Calculated properties

r2SCAN+D4 gives Pt$_5$Te$_2$Cl$_8$ (space group C2/m, #12) a volume of 24.7 Å³ per atom.

LDA gives La3ZrSb5 (space group P63/mcm) a volume of 26.8 Å³ per atom.

r2SCAN+rVV10 predicts that CsNb$_4$Cl$_{11}$ (space group Pmma, #51) has a volume of 23.3 Å³ per atom. When it is measured, the volume is 23.32 Å³/atom (diffraction).

r2SCAN+rVV10 predicts that Ac2ThO4I2 (space group I4/mmm) has a volume of 23.4 Å³ per atom.

r2SCANh gives CsLiS (space group P6$_3$/mmc, #194) a volume of 27.7 Å³ per atom.

r²SCAN predicts that Cu$_4$TiTe$_4$ (space group R3m, #160) has a volume of 23.5 Å³ per atom.

PBE gives Tm$_4$Pt$_7$Al$_6$ (space group Im$\bar{3}$m, #229) a volume of 17.8 Å³ per atom.

r2SCAN+rVV10 gives Mn$_3$Cl$_2$ (space group R$\bar{3}$m, #166) a volume of 19.4 Å³ per atom.

r²SCAN gives Mn$_3$As$_2$ (space group Ibam, #72) a volume of 20.8 Å³ per atom.

r2SCAN+rVV10 predicts that Bi$_3$O$_3$SF (space group I4mm, #107) has a volume of 17.0 Å³ per atom.

r²SCAN gives Na$_2$NpF$_6$ (space group Immm, #71) a volume of 13.7 Å³ per atom.

PBE predicts that LaCoBN (space group P4/nmm) has a volume of 12.9 Å³ per atom.